DFT results

With MACE-MPA-0+D3(BJ) (machine-learned potential), we obtain for Ag$_4$HgGe$_2$S$_7$ [Cc] a mean atomic volume of 22.2 A^3/atom. Experiment gives it a volume of 22.32 Å³/atom (diffraction).

Calculations on Rb2SnPbAsBi [Pm] with r2SCAN yield a mean atomic volume of 38.3 A^3/atom.

With r2SCAN, we obtain for Ag7Ni [C2/m] a mean atomic volume of 16.4 A^3/atom.

With PBEsol, we obtain for spinel Li$_2$MoO$_4$ a mean atomic volume of 10.5 A^3/atom. Experimentally, Li2MoO4 (R-3) has a volume of 13.49 Å³/atom (150 K, diffraction).

With GFN1-xTB (tight binding), we obtain for AgCu$_8$ [C2/m] a mean atomic volume of 14.5 A^3/atom.

Calculations on Ag$_4$SbBi [F$\bar{4}$3m] with r2SCAN yield a mean atomic volume of 21.2 A^3/atom.

With PBEsol, we obtain for Ti$_6$CoPt [I4/mmm] (under biaxial strain of +1% in the (001) plane) a mean atomic volume of 15.3 A^3/atom.

Calculations on SnSi$_7$ [P$\bar{4}$m2] with PBEsol yield a mean atomic volume of 21.6 A^3/atom.

With HSE06, we obtain for RbGaTe$_2$ [Ama2] a mean atomic volume of 45.5 A^3/atom.

With PET-OMat-S+D3(BJ) (machine-learned potential), we obtain for CH$_3$GeNO [Pnma] (at 2 GPa) a mean atomic volume of 11.2 A^3/atom.

With HSE06, we obtain for HfTi5Ga2O2 [Amm2] a mean atomic volume of 13.8 A^3/atom.

With r2SCAN, we obtain for TaTi2O6 [P312] a mean atomic volume of 10.8 A^3/atom.

Calculations on BaSrZn$_2$Cl$_8$ [I$\bar{4}$] with PET-OMat-S (machine-learned potential) yield a mean atomic volume of 27.7 A^3/atom.

Calculations on Hf$_4$NiPd$_7$Pb$_4$ [P$\bar{4}$3m] with HSE06 yield a mean atomic volume of 18.0 A^3/atom.

With PET-OMAD-S (machine-learned potential), we obtain for Pb2MgSnS4 [R-3m] a mean atomic volume of 23.0 A^3/atom.

With MACE-MPA-0 (machine-learned potential), we obtain for YScTi$_2$V$_2$Ir$_4$ [C222] (under biaxial strain of -3% in the (001) plane) (remark: doubtful: it relaxed to a cell whose proportions differ from the given one's by over 8%) a mean atomic volume of 17.9 A^3/atom.

With rev-vdW-DF2, we obtain for MgSn$_5$O$_6$ [P4mm] (under biaxial strain of -2% in the (001) plane) a mean atomic volume of 17.6 A^3/atom.

With PBEsol, we obtain for chalcopyrite MgGeP$_2$ (under biaxial strain of +3% in the (001) plane) a mean atomic volume of 22.2 A^3/atom.

Calculations on ScTaBi [I4/mmm] with PBEsol yield a mean atomic volume of 21.6 A^3/atom.

Calculations on CoPt$_5$Zn$_4$ [P4/mmm] (under biaxial strain of +0.5% in the (001) plane) with PBEsol yield a mean atomic volume of 13.8 A^3/atom.

With PBEsol, we obtain for UPt2Sn [P63/mmc] a mean atomic volume of 21.1 A^3/atom.

With HSE06+D3(BJ), we obtain for C$_8$H$_{12}$ [C2/c] (at 6 GPa) a mean atomic volume of 6.3 A^3/atom. When C8H12 (C2/c) at ambient pressure is measured, the volume is 7.89 Å³/atom (133 K, diffraction).

With HSE06, we obtain for BeCd$_3$SeTe$_3$ [Cm] a mean atomic volume of 30.1 A^3/atom.

Calculations on AgCrRh2 [P4/mmm] with r²SCAN-L yield a mean atomic volume of 14.3 A^3/atom.

Calculations on NbTiPt6 [P4/mmm] with PBEsol yield a mean atomic volume of 15.1 A^3/atom.

Calculations on cubic Ba2BiTaO6 [Fm-3m] with PBEsol yield a mean atomic volume of 15.8 A^3/atom.

With MACE-MPA-0 (machine-learned potential), we obtain for Cd$_4$Cu$_2$S$_5$O [C2/m] (at 5 GPa) a mean atomic volume of 17.3 A^3/atom.

With r²SCAN+D3(BJ), we obtain for Sr$_2$N [R$\bar{3}$m] a mean atomic volume of 29.1 A^3/atom.

Calculations on IrWO$_4$ [I4$_1$md] with PBEsol yield a mean atomic volume of 11.0 A^3/atom.

Calculations on YAgCuIn [F$\bar{4}$3m] with PET-OMat-S (machine-learned potential) yield a mean atomic volume of 19.9 A^3/atom.

Calculations on Ba$_2$Zn$_2$Sn [C2/c] with PBEsol yield a mean atomic volume of 29.1 A^3/atom.

Calculations on TiNbGe$_2$Si$_2$ [F222] with LDA yield a mean atomic volume of 14.6 A^3/atom.